DFT results

Calculations on SiS2 (silicon(IV) sulfide) [P21/c, monoclinic] ((100) in-plane biaxial strain of +1.5%) with B3LYP yield a computed band gap of 4.5 eV.

With DFT-r2SCAN, we obtain for CrPS4 (chromium phosphorus tetrasulfide) [C2/m, monoclinic] a computed band gap of 1.1 eV. As measured, it has an optical gap of 1.4 eV (optical absorption edge).

With DFT-r2SCAN, we obtain for a free-standing 2D crystal of PbPTe3 a computed band gap of 1.4 eV.

With DFT-PBEsol, we obtain for In5GaP6 [P3m1, trigonal] (+1.5% [0001] uniaxial strain) a computed band gap of 0.4 eV.